MgAl$_{2}$Se$_{4}$ (space group No. 97) by HSE06 => computed band gap 1.22 eV
KNa$_{2}$BiBr$_{6}$ (space group No. 146) by LDA => bulk modulus 21 GPa
Hf$_{4}$AuZn (space group No. 65) by BLYP (remark: doubtful: it includes the strain energy of another functional's geometry) => formation energy -0.29 eV per atom
ordered GaTe$_{0.5}$Se$_{0.5}$ (space group No. 187) by LDA => lowest optical phonon at the zone centre (negative if imaginary) 23.11 cm⁻¹
RuCuP (space group F-43m) by HSE06 => density of states within about 0.2 eV of the Fermi level 0.373 states/eV per atom, mean Fermi velocity 7.966 10⁵ m/s
ordered Si$_{0.5}$Ge$_{0.125}$Sn$_{0.375}$ (space group No. 25), under 1 GPa by PET-OMAD-S (machine-learned potential) (remark: without LO-TO splitting) => highest zone-center phonon frequency 443 cm⁻¹
CsAgO$_{2}$ (space group No. 47) by r²SCAN (remark: without LO-TO splitting) => highest zone-center phonon frequency 548 cm⁻¹
D022 TaNi3 (space group I4/mmm), +2.4% biaxial strain in the (100) plane, other dimensions held by HSE06 => lowest optical phonon at the zone centre (negative if imaginary) 145.5 cm⁻¹
TiNb$_{2}$Si$_{2}$C$_{5}$ (space group No. 160) by PET-OMat-S (machine-learned potential) => lowest optical phonon at the zone centre (negative if imaginary) 60.54 cm⁻¹
Pb$_{3}$ZnSe$_{2}$Te$_{2}$ (space group No. 160) by LDA (remark: doubtful: the gap is so narrow that the bands may be crossed or inverted) => computed band gap 0.12 eV
ScAuAg$_{2}$ (space group No. 139) by PET-OMat-S (machine-learned potential) => bulk modulus 93 GPa
Li$_{2}$YAlO$_{4}$ (space group No. 121), using the Li$_{2}$LaAlO$_{4}$ cell parameters by GGA-PBEsol => computed band gap 4.44 eV
Sr$_{2}$LaNbO$_{6}$ (space group No. 225) by r²SCAN => density 5.242 g/cm³, mean distance to the nearest neighbour 2.227 Å, lattice constant a 8.606 Å, shortest distance from Nb to another atom 1.979 Å
ordered Al$_{0.75}$In$_{0.25}$Se (space group No. 221), uniaxial [110] strain of +1.6%, laterally clamped by GGA-PBEsol => density of states within about 0.2 eV of the Fermi level 0.501 states/eV per atom, energy relative to the unstrained cell 1.525 meV/atom, uniaxial stress, positive in tension 1.377 GPa
ordered GeS$_{0.6}$Se$_{0.4}$ (space group No. 71) by GGA-PBEsol => computed band gap 0.00 eV
Ba3Cu2O5 (space group Immm) by PBEsol+D3(BJ) => density of states within about 0.2 eV of the Fermi level 0.222 states/eV per atom
ordered BeSiP$_{0.5}$As$_{1.5}$ (space group No. 5) by GGA-PBEsol => volume 18.1 Å³ per atom
Tl$_{3}$SeCl (space group No. 12) by r²SCAN+rVV10 => volume 31.3 Å³ per atom
ordered Ta$_{1.5}$Nb$_{0.5}$Au$_{3}$ (space group No. 38) by PET-OMAD-S (machine-learned potential) => bulk modulus 182 GPa
Ti$_{2}$RuPtGa$_{2}$ (space group No. 187) by OFR2 => density of states within about 0.2 eV of the Fermi level 0.571 states/eV per atom
Ti3AlC (space group Pm-3m) by PET-OMAD-S (machine-learned potential) (remark: without LO-TO splitting) => highest zone-center phonon frequency 711 cm⁻¹
ordered Rb$_{2}$S$_{0.5}$Se$_{0.5}$ (space group No. 166) by GGA-PBEsol => static dielectric constant 6.2
Pd₄CuGaAs (space group #123) by r²SCAN+SOC (remark: doubtful) => density of states within about 0.2 eV of the Fermi level 0.473 states/eV per atom
Rb$_{2}$ZrClI$_{3}$Br$_{2}$ (space group No. 8), ε_[001] = +3%, uniaxial by GGA-PBEsol => computed band gap 1.84 eV
NaBiF4 (space group P4/mmm) by LDA => computed smallest direct gap 4.695 eV
CsCl-type FeV, (001) in-plane biaxial strain of -1% by LDA => density of states within about 0.2 eV of the Fermi level 1.493 states/eV per atom, mean Fermi velocity 2.619 10⁵ m/s, spin polarisation near the Fermi level 54.65 %, largest spin moment on one atom 0.688 μB, energy relative to the unstrained cell 1.143 meV/atom, mean in-plane stress, positive in tension -1.527 GPa [measured: unstrained FeV (Pm-3m): ordered moment = 0.91 μB (for Fe, ordered alloy, average Fe moment)]
2H-ScCuO$_{2}$ (space group No. 194), ε_[0001] = +2%, uniaxial by DD-r²SCANH => computed smallest direct gap 4.133 eV [measured: unstrained ScCuO2 (3-layer polytype, R-3m): optical gap = 3.88 eV (powder, UV-vis absorption spectra)]
SrPdSn$_{2}$Si (space group No. 107) by GGA-PBEsol => volume 22.9 Å³ per atom
HfPt$_{2}$Cu (space group No. 139) by vdW-DF3-opt2 => density of states within about 0.2 eV of the Fermi level 0.363 states/eV per atom, mean Fermi velocity 5.818 10⁵ m/s
ordered K$_{0.25}$Rb$_{0.25}$Li$_{0.5}$I (space group No. 38) by PBEsol+D3 => mean electron effective mass 0.32 electron masses
B2 PdAl (space group No. 221), (001) in-plane biaxial strain of +2.4% by HSE06 (remark: doubtful: the k-mesh, or the interpolation on it, may be too coarse) => volume 14.5 Å³ per atom
CsKBiF$_{6}$ (space group No. 156) by r²SCAN => lowest optical phonon at the zone centre (negative if imaginary) 16.40 cm⁻¹